Computed values

Crystal & Symmetry & Method & Cell volume per atom [Å3/atom] & measured \\
\hline
orthorhombic ordered W$_{0.5}$Mo$_{0.5}$O$_{2}$ & Cmmm & r2SCAN+U & 11.8 & - \\
MnCr2O8 & P-3 & r2SCAN+U+rVV10 & 12.9 & - \\
scheelite-type yttrium orthovanadate & - & DFT-r2SCAN & 11.8 & YVO4 (I41/amd): volume 13.28 Å³/atom (diffraction) \\
monoclinic CuFe$_{2}$O$_{10}$P$_{2}$ & P2$_{1}$/c & r2SCAN+U & 11.3 & - \\
monoclinic CaBi$_{4}$S$_{7}$ (calcium bismuth sulfide) & Cm & r2SCAN+rVV10 & 25.6 & - \\
olivine GeMn$_{2}$S$_{4}$ & - & DFT-r2SCAN & 20.2 & volume 20.55 Å³/atom (diffraction) \\
trigonal F$_{2}$O$_{6}$P$_{2}$Zr & P-3m1 & r2SCAN+rVV10 & 13.4 & - \\
Ti2(SO4)3 & P-1 & r2SCAN+U & 13.7 & - \\
corundum-type thulium(III) sulfide & - & DFT-r2SCAN & 24.1 & volume 24.11 Å³/atom (diffraction) \\
rhombohedral Gd$_{6}$IrO$_{12}$ (gadolinium iridium oxide) & R-3 & DFT-r2SCAN & 14.1 & - \\
BiSc3S6 & P21/m & DFT-r2SCAN & 21.0 & - \\
orthorhombic ordered Ba$_{0.75}$Sr$_{0.25}$SnO$_{3}$ & Pmmm & DFT-r2SCAN & 13.9 & - \\
orthorhombic Sr$_{5}$Nb$_{5}$O$_{17}$ (strontium niobium oxide) & Pnnm & DFT-r2SCAN & 13.7 & volume 13.62 Å³/atom (295 K, diffraction) \\
La4O4Se2S & Amm2 & DFT-r2SCAN & 20.7 & - \\
Na8SnP4 & Fd-3m & DFT-r2SCAN & 24.2 & - \\
monoclinic CoO$_{10}$P$_{2}$V$_{2}$ & P2$_{1}$/c & r2SCAN+U & 11.4 & - \\
monoclinic F$_{2}$O$_{4}$Pb$_{2}$Se & C2/c & DFT-r2SCAN & 15.2 & - \\
Al4VO7 & Cmcm & r2SCAN+U & 11.4 & - \\
EuCu2Sb2 & P4/nmm & DFT-r2SCAN & 21.8 & - \\
monoclinic AsO$_{4}$Sb & P2$_{1}$/m & r2SCAN+rVV10 & 14.6 & volume 14.65 Å³/atom (diffraction) \\
hexagonal BaP (barium phosphide) & P-62m & r2SCAN+rVV10 & 33.0 & - \\
C6ON2S4F & Cmc21 & r2SCAN+rVV10 & 13.7 & volume 14.19 Å³/atom (293 K, diffraction) \\
monoclinic Ca$_{2}$O$_{2}$S$_{2}$Sn & C2/m & DFT-r2SCAN & 18.1 & - \\
tetragonal W$_{3}$P (tungsten phosphide) & I-42m & DFT-r2SCAN & 14.5 & - \\
monoclinic Rb$_{3}$InS$_{3}$ (rubidium indium sulfide) & C2/m & r2SCAN+rVV10 & 33.2 & - \\
HgCd2Te3 & Cmc21 & r2SCAN+rVV10 & 34.7 & - \\
Sr5Nb4O15 & P-3c1 & DFT-r2SCAN & 13.3 & volume 13.30 Å³/atom (293 K, diffraction) \\
YS2 & C2/m & DFT-r2SCAN & 23.0 & - \\
tetragonal zinc germanium nitride (ZnGeN$_{2}$) & I-42d & DFT-r2SCAN & 11.3 & ZnGeN2 (Pna21): volume 11.40 Å³/atom (diffraction) \\
Sr3Sc2TeO9 & P-3m1 & DFT-r2SCAN & 13.2 & - \\
tetragonal Bi$_{2}$BrErO$_{4}$ & P4/mmm & DFT-r2SCAN & 17.2 & volume 17.02 Å³/atom (diffraction) \\
Y(BH4)3 & Fm-3c & DFT-r2SCAN & 10.4 & - \\